When CdZn5S5Se (P3m1) is calculated with DFT (PBE), the volume per atom is 21.7 Å³ per atom.
As measured, SnCuNi2 (Fm-3m) has a volume of 13.05 Å³/atom (diffraction). We ran vdW-DF-cx on SnCuNi$_2$ (#25) and found that its volume per atom is 13.1 Å³ per atom.
In the lab, ZnS (10-layer polytype, P63mc) shows a volume of 19.76 Å³/atom (diffraction). We ran SevenNet-0 (machine-learned potential) on ZnS (#186) and found that its volume per atom is 20.2 Å³ per atom.
When Mo$_3$TaS$_8$ (#25) (-2.4% uniaxial strain parallel to [001]) is calculated with PBE+D3(BJ), the volume per atom is 17.3 Å³ per atom.